Simulation summary

Q: What does PBEsol give for NaLuTe2 [R-3m, #166]?
A: The volume is 29.7 Å³ per atom.

Task: estimate the PET-OMat-S (machine-learned potential) result for PbZnTe2 [P3m1, #156].
Answer: energy of formation -0.33 eV per atom

Task: estimate the r²SCAN result for CaMgCu2Al2 [P-3m1].
Answer: density 3.620 g/cm³, mean distance to the nearest neighbour 2.671 Å, lattice constant a 4.304 Å, lattice constant c 7.016 Å and mean distance from the Cu site to its 3 nearest neighbours 2.487 Å

Task: estimate the r²SCAN result for Fe6NiPtN2 [P4/mmm, #123] (P4/mmm configuration, 33% heteroatomic pairs).
Answer: density 9.235 g/cm³ and mean distance to the nearest neighbour 2.057 Å

Task: estimate the PET-MAD-S 1.6+D3(BJ) (machine-learned potential) result for N [P-1, #2] (pressure: 3 GPa) (remark: doubtful: it relaxed to a cell whose proportions differ from the given one's by over 8%).
Answer: volume 15.4 Å³ per atom

Q: What does BEEF-vdW give for Ta2CSeTe [P3m1, #156]?
A: The lowest optical phonon at the zone centre (negative if imaginary) is 84.67 cm⁻¹.

Task: estimate the r2SCAN+D3(BJ) result for Na2H11PO8 [Pmn21].
Answer: lattice constant a 7.062 Å, lattice constant b 6.394 Å, lattice constant c 8.994 Å, density 1.766 g/cm³, mean distance to the nearest neighbour 1.215 Å and shortest distance from H to its first shell of neighbours 0.976 Å
As measured, it has a = 7.19, b = 6.447, c = 9.23 Å (diffraction, on the paper's own axes).

Q: What does HSE06 give for ZnO [R3m]?
A: The calculated band gap is 2.45 eV.
Experiment gives ZnO (wurtzite, P63mc) a band gap of 3.37 eV (bulk).

Q: What does r²SCAN give for BaCaCdAs2 [Cmc2_1, #36]?
A: The volume is 28.5 Å³ per atom.

Task: estimate the r²SCAN result for TaCuGa2 [P4/mmm, #123].
Answer: elastic Debye temperature 375.3 K

Task: estimate the PBEsol result for Ti3Ni3Ge2Si [Imm2, #44].
Answer: volume 14.4 Å³ per atom

Task: estimate the LDA result for CdBi2O6 [P-31m, #162].
Answer: calculated band gap 0.00 eV

Task: estimate the PBEsol result for BaSbH [P1, #1] ((010) biaxial strain, ε = +1.5%).
Answer: lattice constant a 5.445 Å, lattice constant b 5.416 Å, lattice constant c 6.638 Å, density 5.102 g/cm³, mean distance to the nearest neighbour 2.142 Å and shortest distance from Sb to its first shell of neighbours 2.674 Å

Task: estimate the r2SCAN+rVV10 result for Sc4PtNi2In [R-3m, #166].
Answer: energy of formation -0.68 eV per atom

Q: What does mBEEF give for AuAg2Te2 [C2/m, #12]?
A: The calculated band gap is 0.00 eV.

Task: estimate the r²SCAN result for Fe4NiGa5 [P4/mmm, #123] (remark: doubtful: it includes the strain energy of another functional's geometry).
Answer: energy of formation 0.02 eV per atom